Benchmark for Yb(H2PO2)3 (C2/m)

Volume
- calculated, r2SCAN+rVV10: 12.14 Å³/atom
- measured: 12.82 Å³/atom (293 K, diffraction)